| Compound | Space group | System | observed | Theory | Remark | Formation energy per atom [eV per atom] |
|---|---|---|---|---|---|---|
| CrIr | Pmma | - | - | optB88-vdW | doubtful: it includes the strain energy of another functional's geometry | -0.22 |
| Sc8FeRuCo2 | P21212 | 2 + 2 superlattice | - | HSE06 | - | -0.08 |
| AgCuAuInBi$_2$ | Pmm2 | superlattice with a 1 + 1 repeat | - | PBEsol | - | 0.04 |
| scheelite-type BaWO$_4$ | - | - | formation enthalpy -407.7 kcal/mol (298 K) | HSE06 | - | -2.70 |
| Y$_2$Co$_3$Ru$_3$Ni$_4$ | P6/mmm | superlattice with a 1 + 1 repeat | - | MS-B86bl | doubtful: it includes the strain energy of another functional's geometry | -0.11 |
| CoRhIn$_4$ | Pmmm | superlattice with a 1 + 1 repeat | - | r²SCAN | - | -0.18 |
| SrMgNiPdSi2 | P2/m | 1 + 1 superlattice | - | r²SCAN | - | -0.60 |
| Fe4InGa | P-3m1 | 1 + 1 superlattice | - | HSE06 | doubtful: it includes the strain energy of another functional's geometry | 0.06 |
| BaSrCaMg | Pmm2 | superlattice with a 3 + 3 repeat | - | PBEsol | - | -0.02 |
| Fe2Pt2NiAuCu2 | P-4m2 | 1 + 1 superlattice | - | r²SCAN | - | -0.17 |
| Cu$_3$FeS$_4$ | P-43m | - | - | PBEsol | - | -0.31 |
| HfNiCuAl | P-3m1 | - | - | PBEsol | - | -0.51 |
| PtCu$_3$ | I4/mmm | - | PtCu3 (Pm-3m): formation enthalpy -43.19 kJ/mol (powder, direct synthesis calorimetry) | BLYP | doubtful: it includes the strain energy of another functional's geometry | -0.11 |
| PtSi$_2$ | Fm-3m | - | - | HSE06 | doubtful: it includes the strain energy of another functional's geometry | -0.50 |
| Mg$_2$CrMoN$_4$ | P-3m1 | superlattice with a 2 + 2 repeat | - | LDA | doubtful: it includes the strain energy of another functional's geometry | -1.18 |
| Zn$_3$Co | I4/mmm | - | - | AM05 | doubtful: it includes the strain energy of another functional's geometry | -0.05 |
| Ag2Pt | P-3m1 | - | - | r²SCAN | - | -0.06 |
| BaAg$_2$SbAs | I4mm | superlattice with a 3 + 3 repeat | - | MACE-MPA-0 (machine-learned potential) | - | -0.49 |
| K$_2$Al$_2$SeS$_3$ | Cm | - | - | LDA | doubtful: it includes the strain energy of another functional's geometry | -1.35 |
| Fe$_2$Pd$_4$CuAg | P4/mmm | superlattice with a 1 + 1 repeat | - | PBEsol | - | -0.07 |
| ScTe | P6$_3$/mmc | - | - | PBEsol | - | -1.22 |
| ZnHg$_2$TeSe$_2$ | Cmc2$_1$ | - | - | r²SCAN | - | -0.38 |
| fluorite-type SnO$_2$ | - | - | SnO2 (P42/mnm): formation enthalpy -577.6 kJ/mol (298 K) | MS-PBEl | - | -1.35 |
| ε-TiO | - | - | TiO (cubic, Fm-3m): formation enthalpy -519.7 kJ/mol (298 K) | r²SCAN | - | -2.83 |